Simulation summary

DFT-PBEsol gives Sn$_2$C$_3$Si$_3$ in Cmm2 a N(E) within ~0.2 eV of E$_F$ of 0.315 states/eV per atom.
DFT-r2SCAN predicts that V$_4$Ti$_2$CN$_5$ in P3m1 has a calculated bandgap of 0.0 eV.
MS-B86bl predicts that NaCsS in P$\bar{6}$m2 has a conduction-band effective mass of 0.35 mₑ.
DFT-PBEsol predicts that cubic BAs has a V/N of 14 Å³/atom. In the lab, it shows a volume of 13.63 Å³/atom (diffraction).
DFT-r2SCAN predicts that SnTlAlHgBr$_4$ in Cm (remark: without LO-TO splitting) has a highest optical phonon frequency at Γ of 199 cm^-1.
DFT-HSE06 predicts that chalcopyrite TlAgSe$_2$ (-1.5% biaxial strain in the (100) plane) has a V/N of 29 Å³/atom. In experiments on unstrained TlAgSe2 (P-31m), the volume is 28.01 Å³/atom (diffraction).
r2SCAN+D3(BJ) predicts that Ga$_2$In$_2$Se$_3$Te in Cm (+2% biaxial strain in the (100) plane, other dimensions held) has an energy relative to the unstrained structure of 7.049 meV atom⁻¹ and a mean in-plane stress σ$_∥$ (positive = tensile) of 1.891 GPa.
vdW-DF predicts that Zr2CN4 in P-3m1 has a hole conductivity effective mass (directional harmonic mean) of 2.263 mₑ.
DFT-PBEsol predicts that VRh in P2/m (+2% biaxial strain in the (001) plane) has a N(E) within ~0.2 eV of E$_F$ of 0.779 states/eV per atom, an energy relative to the unstrained structure of 14.61 meV atom⁻¹ and a mean in-plane stress σ$_∥$ (positive = tensile) of 8.286 GPa.
optB86b-vdW gives GaAu$_3$Ca$_2$ in Pmm2 (remark: doubtful) a N(E) within ~0.2 eV of E$_F$ of 0.495 states/eV per atom.
r2SCAN+D3(BJ) predicts that C$_2$H$_3$AgClN in P2$_1$/m (at 4.5 GPa) has a V/N of 11 Å³/atom.
DFT-HSE06 gives wurtzite CdTe in P6$_3$mc (+3% biaxial strain in the (11-20) plane) a V/N of 37 Å³/atom. In the lab, unstrained CdTe (F-43m) shows a volume of 34.01 Å³/atom (diffraction).
DFT-PBEsol predicts that YScInAl in P4mm (remark: without LO-TO splitting) has a highest optical phonon frequency at Γ of 243 cm^-1.
DFT-r2SCAN predicts that Ga$_3$In$_2$N$_5$ in I$\bar{4}$m2 (at 2 GPa) has a minimum optical phonon frequency ω$_{min}$ at the Γ point (imaginary modes negative) of 86.44 cm^-1.
DFT-PBEsol predicts that MnCo2Ga3 in P4/mmm has a magnetic moment per atom of 0.4 μB/atom.
TM gives Ga$_5$NAs$_4$ in Imm2 a N(E) within ~0.2 eV of E$_F$ of 0.018 states/eV per atom.